{"formula": "FeNi", "sg": "P3̄m1, trigonal", "xc": "r2SCAN", "magnetic moment [μB per atom]": 1.7, "experimental value": "Fe0.5Ni0.5 (alloy, Fm-3m): saturation moment per atom = 1.65 μB (magnetisation)"}
{"formula": "Zr10Al6O", "sg": "P-31m", "xc": "r2SCAN", "magnetic moment [μB per atom]": 0.0}